Formula	Symmetry	Case	Theory	Result	observed
KTP-type rubidium titanyl phosphate	-	-	LAK	calculated direct gap Eg^dir 3.62 eV	optical gap 3.44 eV (along a, polarized transmission)
NaCl-type silver(I) fluoride	-	-	r2SCAN0	volume per atom 14.9 Å3/atom	volume 14.89 Å³/atom (diffraction)
cubic SrF2	Fm-3m	on the r2SCAN structure	HSE	calculated band-gap energy 9.02 eV	-
Th3P4-type La3S4	-	-	HSE06+D3	volume per atom 22.5 Å3/atom	volume 23.52 Å³/atom (diffraction)